DFT results

r2SCAN meta-GGA predicts that K<sub>2</sub>WO<sub>4</sub> [#12] has a formation energy of -2.37 eV per atom. In the lab, K2WO4 (C2/m) shows a formation enthalpy of -1582 kJ/mol (298.15 K, assessed thermochemical value).
r2SCAN meta-GGA gives YBO<sub>2</sub>Se [#36] a formation energy of -2.71 eV per atom.
r2SCAN meta-GGA gives spinel CdIn<sub>2</sub>Se<sub>4</sub> a formation energy of -0.72 eV per atom.
r2SCAN+rVV10 predicts that GaGeTe<sub>2</sub> [#160] has a formation energy of -0.21 eV per atom.
r2SCAN meta-GGA gives AcAsO<sub>4</sub> [#88] a formation energy of -2.62 eV per atom.
r2SCAN meta-GGA predicts that Sr3Al2Si2 [Immm] has a formation energy of -0.48 eV per atom.
DFT (PBEsol) gives Ba<sub>2</sub>PbHfO<sub>6</sub> [#148] a formation energy of -2.60 eV per atom.
r2SCAN meta-GGA predicts that NaBrF4 [I4/mcm] has a formation energy of -1.68 eV per atom.
r2SCAN meta-GGA gives BaGaSbO [P63mc] a formation energy of -1.67 eV per atom.
r2SCAN meta-GGA gives Sc<sub>3</sub>Al<sub>2</sub>C<sub>2</sub>O<sub>2</sub>N [#166] a formation energy of -1.95 eV per atom.
HSE06 hybrid DFT predicts that ThNI [#129] has a formation energy of -1.95 eV per atom.
r2SCAN+rVV10 predicts that WSe<sub>2</sub> [#187] has a formation energy of -0.59 eV per atom. In the lab, WSe2 (P63/mmc) shows a formation enthalpy of -190 kJ/mol, or -0.64 eV per atom (at 298 K).
r2SCAN meta-GGA gives thortveitite-type In2Ge2O7 [C2/m] a formation energy of -1.84 eV per atom.
DFT (PBEsol) gives cubic Laves phase SrPd<sub>2</sub> a formation energy of -0.63 eV per atom.
r2SCAN meta-GGA gives Li<sub>2</sub>GeS<sub>3</sub> [#12] a formation energy of -0.91 eV per atom.
r2SCAN meta-GGA predicts that Sc2TaMoC4 [R-3m] has a formation energy of -0.64 eV per atom.
r2SCAN meta-GGA gives AcTaO4 [I41/a] a formation energy of -3.51 eV per atom.
r2SCAN meta-GGA gives Mg2Ir3Al2 [I4/mmm] a formation energy of -0.78 eV per atom.
r2SCAN meta-GGA gives Cs2NaInF6 [Fm-3m] a formation energy of -3.02 eV per atom.
r2SCAN+rVV10 gives ReTeS [#216] a formation energy of -0.45 eV per atom.
DFT (PBEsol) predicts that Li4MgSb [P6/mmm] has a formation energy of -0.37 eV per atom.
r2SCAN+rVV10 gives MgSc<sub>2</sub>S<sub>4</sub> [#12] a formation energy of -2.05 eV per atom.
DFT (PBE) gives ThIr<sub>3</sub>Al<sub>2</sub> [#191] a formation energy of -0.89 eV per atom.
r2SCAN+rVV10 predicts that Bi<sub>2</sub>MnTe<sub>4</sub> [#166] has a formation energy of -0.34 eV per atom.
r2SCAN meta-GGA predicts that Ca2ZnPN [P4/mmm] has a formation energy of -0.92 eV per atom.
r2SCAN meta-GGA gives ZnNi(CN)<sub>4</sub> [#63] (non-spin-polarized) a formation energy of 0.22 eV per atom.
r2SCAN+rVV10 predicts that LaI<sub>5</sub> [#11] has a formation energy of -1.18 eV per atom.
r2SCAN+rVV10 predicts that AlReO<sub>2</sub>F<sub>4</sub> [#123] has a formation energy of -2.85 eV per atom.
r2SCAN+rVV10 predicts that KCu<sub>8</sub>Se<sub>8</sub> [#139] has a formation energy of -0.27 eV per atom.
r2SCAN meta-GGA gives Na<sub>2</sub>TlBi [#59] a formation energy of -0.38 eV per atom.
HSE06+D3 predicts that Ca<sub>2</sub>PoI<sub>2</sub> [#166] has a formation energy of -1.74 eV per atom.
r2SCAN meta-GGA gives Ti<sub>5</sub>Rh<sub>9</sub> [#2] a formation energy of -0.78 eV per atom.